guanajuatite (Bi$_{2}$Se$_{3}$), (001) plane strained biaxially by +1.5%, remaining dimensions unchanged / GGA-PBEsol / strain-induced change in total energy: 2.692 meV atom⁻¹ / mean in-plane normal stress in the tension-positive convention: 1.040 GPa
VMoPd$_{8}$ (space group P4/m) / GGA-PBEsol / B$_{0}$: 225 GPa
Pb$_{2}$CdBr$_{6}$ (space group P$\bar{3}$1m) / HSE / calculated direct band gap: 3.617 eV
IrPt$_{6}$Ag$_{3}$ (space group P3m1) / GGA-PBEsol (remark: doubtful) / density of states N(E) averaged over approximately E$_{F}$ ± 0.2 eV: 1.038 states/eV per atom
La2CdO4 (space group Cmce) / WC (remark: doubtful) / hole effective mass m$_{h}$* harmonically averaged over directions: 0.809 mₑ
RuCuCo$_{2}$Al$_{4}$ (space group I4/mmm) / RPA@r²SCAN / formation enthalpy: -0.49 eV/atom
PbGe2SeTe2 (space group Cm) / GGA-PBEsol / cell volume per atom: 27.2 A^3/atom
TiAl3-type VPt$_{3}$, (100) plane strained biaxially by +1.5%, remaining dimensions unchanged / r²SCAN / total magnetic moment per atom: 0.27 Bohr magnetons per atom; vs experiment: unstrained VPt3 (I4/mmm): saturation moment per atom = 0.025 μB (4.2 K, high-field magnetization to 150 kOe)
Ti2S3 (space group R-3), +3% uniaxial strain along [11-20] / r²SCAN / density of states N(E) averaged over approximately E$_{F}$ ± 0.2 eV: 0.619 states/eV per atom / strain-induced change in total energy: 6.650 meV atom⁻¹ / σ (uniaxial, tension positive): 3.888 GPa
cubic BaZrO$_{3}$, under biaxial strain of -1% in the (110) plane / SevenNet-l3i5+D3(BJ) (machine-learned potential) / cell volume per atom: 15.0 A^3/atom; vs experiment: unstrained BaZrO3 (Pm-3m): volume = 14.73 Å³/atom (diffraction)
RbClF (space group I4/mmm) / TM (remark: doubtful) / hole effective mass m$_{h}$* harmonically averaged over directions: 3.667 mₑ
C$_{6}$H$_{16}$O$_{4}$P$_{2}$ (space group P$\bar{1}$) / B1WC / calculated direct band gap: 5.539 eV
Sc3Zn4Si2 (space group P-62m) / r²SCAN+SOC / formation enthalpy: -0.61 eV/atom
PtSbSe (space group Pmn21) / PET-OMAD-S (machine-learned potential) / cell volume per atom: 22.1 A^3/atom
CsMg$_{4}$SbP$_{2}$ (space group P4/mmm) / r²SCAN / B$_{0}$: 29 GPa
LuGa$_{2}$Al$_{2}$ (space group I4/mmm), (001) plane strained biaxially by +2%, remaining dimensions unchanged / r²SCAN / mean NN distance: 2.644 Å / min. Ga–1NN distance: 2.429 Å / maximum distance from Ga to its first-shell neighbors: 2.596 Å
IrCoAl$_{2}$ (space group P4/mmm) / WC / density of states N(E) averaged over approximately E$_{F}$ ± 0.2 eV: 0.337 states/eV per atom / average v$_{F}$: 3.699 10⁵ m/s / DOS spin polarization near E$_{F}$: 10.42 % / largest atomic spin magnetic moment: 0.204 μB
In$_{3}$BP$_{3}$As (space group P3m1) / r²SCAN / density of states N(E) averaged over approximately E$_{F}$ ± 0.2 eV: 0.040 states/eV per atom
half-Heusler MnPtSn / HSE / total magnetic moment per atom: 1.40 Bohr magnetons per atom; vs experiment: net moment = 1.14 μB/atom
Fe$_{4}$CoBi$_{4}$ (space group I4/m) / r²SCAN / volumetric mass density: 9.976 g/cm^3 / mean NN distance: 2.601 Å / cell parameter a: 9.678 Å / lattice parameter c: 3.975 Å / average distance from the Bi site to its 6 nearest neighbors: 2.852 Å
Zr3As4 (space group I-43d) / r²SCAN / cell parameter a: 8.167 Å / volumetric mass density: 6.990 g/cm^3 / mean NN distance: 2.788 Å / min. As–1NN distance: 2.788 Å / maximum distance from As to its first-shell neighbors: 3.078 Å
Ti3Pd3Ge2Si (space group Imm2) / r²SCAN / cell volume per atom: 17.1 A^3/atom
Ag$_{2}$TiS$_{2}$Te (space group Cmc2$_{1}$) / MACE-MPA-0 (machine-learned potential) / formation enthalpy: -0.50 eV/atom
NbW$_{4}$Mo$_{5}$ (space group P4/mmm) / DFT-LDA (remark: doubtful) / density of states N(E) averaged over approximately E$_{F}$ ± 0.2 eV: 0.587 states/eV per atom